With MS2, we obtain for AgCu₂Ge in Fm-3m, cubic a density of states within about 0.2 eV of the Fermi level of 0.234 states/eV per atom and a mean Fermi velocity of 10.03 10⁵ m/s.

With DFT-LDA, we obtain for IrRhCu₂ in P3m1, trigonal a density of states within about 0.2 eV of the Fermi level of 0.914 states/eV per atom and a mean Fermi velocity of 3.754 10⁵ m/s.

With DFT (PBEsol), we obtain for CaPd2P2 in Fmmm a transverse speed of sound in a polycrystal of 2.880 km/s and an elastic Debye temperature of 378.5 K. In experiments on CaPd2P2 (I4/mmm), the Debye temperature is 278 K (single crystal, calorimetric, relaxation calorimetry).

Calculations on antifluorite Na₂O (-3% uniaxial strain along [001]) with DFT (PBEsol) yield an energy relative to the unstrained cell of 4.140 meV/atom and a uniaxial stress, positive in tension of -3.087 GPa.

Calculations on InP (-1.5% biaxial strain in the (001) plane, other dimensions held) with DFT-LDA yield an energy relative to the unstrained cell of 5.715 meV/atom and a mean in-plane stress, positive in tension of -2.541 GPa.

Calculations on RbLuTe₂ in R-3m, rhombohedral with PET-OMAD-S (machine-learned potential) yield a bulk modulus of 28 GPa.

Calculations on zinc-blende ZnS (-2.4% uniaxial strain along [111], other dimensions held) with DFT (PBEsol) yield a mean distance to the nearest neighbour of 2.293 Å, a shortest distance from S to its first shell of neighbours of 2.293 Å and a longest distance from S to its first shell of neighbours of 2.303 Å.

With PBE0@PBE, we obtain for otavite (CdCO₃) a calculated band gap of 5.47 eV.